Calculated properties

When a neutral Si vacancy (site 1 of 2) in PtPdSi2 (P21/m) (32-atom cell, from the pure elements) is calculated with PET-OMAD-S (machine-learned potential), the E_f is 1.09 eV.

When the (110) surface of GaSb (F-43m) is measured, the ionisation energy is 4.91 eV ((110) face). When the (110) surface of zinc-blende GaSb (F-43m) (13.2 Å film) is calculated with rev-vdW-DF2, the IP is 4.58 eV.

We ran MACE-MPA-0 (machine-learned potential) on Fe3NiB4 (Imm2) and found that its V/N is 7.8 A^3/atom.

When the bcc Ra (110) surface (17.9 Å film) is calculated with PBEsol, the electron work function is 2.41 eV.

We ran PBE+D3 on the (010) surface of SiCO4 (Cc) (11.7 Å film) and found that its CBM depth below vacuum is 5.44 eV.

We ran PBE+U on the (100) surface of MgCoO2 (Pmn21) (6.6 Å film) (remark: not the ground state; doubtful: it includes the strain energy of another functional's geometry) and found that its surface energy σ is 1.39 J/m².

When CdHgZn2S4 (Cm) is calculated with r2SCAN, the calculated E_gap is 1.36 eV.

We ran MACE-MPA-0 (machine-learned potential) on the ε-Cu3Sb (100) surface (Pmmn) (8.6 Å film) and found that its surface energy σ is 0.75 J/m².

When a nitrogen dopant on an oxygen site (NO) (next to 2 Zr) in Ba2ZrSnO6 (P4/mmm) (1 in 24) is calculated with PBEsol, the lattice parameter a is 4.184 Å, the c is 8.292 Å, the average distance from the dopant site to its 2 nearest neighbors is 2.134 Å and the lattice volume change on a per-atom basis is 0.599 %.

We ran SCAN on Sc2Ge2Se5 (P-3m1) and found that its calculated E_gap is 1.02 eV.

In the lab, InN (P63mc) shows an electron affinity of 5.8 eV (approximate). We ran WC on the (10-10) surface of wurtzite InN (P63mc) (12.4 Å film) and found that its CBM depth below vacuum is 4.99 eV.

We ran HSE06 on a (110) slab of dreyerite (BiVO4) (10.5 Å film) and found that its CBM depth below vacuum is 4.80 eV.